How well do first-principles methods describe C14H10N2NiO4S4 (P-1)?

Volume. Calculations give 10.94 Å³/atom with r2SCAN+rVV10. Experiment gives 11.36 Å³/atom (150 K, diffraction).